MEAM (force field) run on rhombohedral PdNi (No. 166) finished: atomic volume = 13 Å^3/atom
rSCAN run on tetragonal SrPbTi₂O₆ (No. 123) finished: atomic volume = 12 Å^3/atom
r²SCAN run on tetragonal Na₂NiCl₄ (No. 141), spins alternating (001) planes finished: atomic volume = 23 Å^3/atom
GGA-PBE run on tetragonal PbCaCd₂O₄ (No. 123) finished: atomic volume = 16 Å^3/atom
GGA-PBE run on cubic Cs₂TlBiBr₆ (No. 225), +1.5% biaxial strain in the (001) plane finished: atomic volume = 45 Å^3/atom
GGA-PBEsol run on CsCl-type TiRu finished: atomic volume = 14 Å^3/atom; vs experimental value: volume 14.47 Å³/atom (diffraction)
GGA-PBEsol run on wurtzite InN, at 3 GPa finished: atomic volume = 15 Å^3/atom; vs experimental value: InN (P63mc) at ambient pressure: volume 15.39 Å³/atom (diffraction)
rigid-ion Morse (force field) run on CaSrSn2O6 (Fm-3m) finished: atomic volume = 13 Å^3/atom
GGA-PBEsol run on Ag2CdSnS4 (I-42m) finished: atomic volume = 24 Å^3/atom
GGA-PBEsol run on trigonal CuGaOTe (No. 156), at 3 GPa finished: atomic volume = 17 Å^3/atom
MACE-MPA-0 (machine-learned potential) run on monoclinic Mg₂Te₃O₈ (No. 15) finished: atomic volume = 15 Å^3/atom
PET-OMAD-S (machine-learned potential) run on rhombohedral NbSnC₂ (No. 160) finished: atomic volume = 15 Å^3/atom
AM05 run on tetragonal SnSi₂Ge₃ (No. 119) finished: atomic volume = 24 Å^3/atom
PET-MAD-S 1.6 (machine-learned potential) run on cubic Rb₂AuGaBr₆ (No. 225) finished: atomic volume = 31 Å^3/atom
PBE+D3(BJ) run on hexagonal MoReS₂Se₂ (No. 187), -0.5% uniaxial strain along [1-100] finished: atomic volume = 18 Å^3/atom
GGA-PBEsol run on BaEuZr2O6 (P4/mmm) finished: atomic volume = 14 Å^3/atom
GGA-PBEsol run on Ag2GaAlO4 (C2/m), at 20 GPa finished: atomic volume = 10 Å^3/atom
PW91 run on tetragonal CdHgTe₂ (No. 115) finished: atomic volume = 36 Å^3/atom
GGA-PBEsol run on PtPdVSi (Pmc21) finished: atomic volume = 14 Å^3/atom
MACE-MPA-0 (machine-learned potential) run on monoclinic TaNb₃Sb₄ (No. 5) finished: atomic volume = 22 Å^3/atom
GGA-PBEsol run on RuO2 (P42/mnm), +1.2% biaxial strain in the (001) plane finished: atomic volume = 10 Å^3/atom; vs experimental value: unstrained RuO2 (P42/mnm): volume 10.45 Å³/atom (diffraction)
GGA-PBE run on orthorhombic MgSiO₃ (No. 62) finished: atomic volume = 8 Å^3/atom; vs experimental value: volume 8.13 Å³/atom (diffraction)
PET-OMAD-S (machine-learned potential) run on AgInTe2 (R3m), -1.6% biaxial strain in the (11-20) plane finished: atomic volume = 26 Å^3/atom; vs experimental value: unstrained AgInTe2 (I-42d): volume 33.02 Å³/atom (diffraction)
MACE-MPA-0 (machine-learned potential) run on rhombohedral MgZnTe₂ (No. 160), -1% uniaxial strain along [11-20] finished: atomic volume = 32 Å^3/atom
PET-OMat-S (machine-learned potential) run on tetragonal HfMoS₅ (No. 107) finished: atomic volume = 35 Å^3/atom
r²SCAN run on rhombohedral AuAg₂PdIn (No. 160) finished: atomic volume = 18 Å^3/atom
PBE+D3(BJ) run on trigonal ZrSnS₂Se₂ (No. 164) finished: atomic volume = 24 Å^3/atom
LDA run on cubic In₂O (No. 224) finished: atomic volume = 21 Å^3/atom
PET-MAD-S 1.6 (machine-learned potential) run on orthorhombic GaAl₅N₆ (No. 38) finished: atomic volume = 10 Å^3/atom
GGA-PBE run on B2NAs (P3m1) finished: atomic volume = 10 Å^3/atom
TPSS run on rock-salt ScN (Fm-3m) finished: atomic volume = 11 Å^3/atom; vs experimental value: volume 10.94 Å³/atom (diffraction)
GGA-PBEsol run on tetragonal YSc₂N₃ (No. 139), -1.5% biaxial strain in the (110) plane finished: atomic volume = 12 Å^3/atom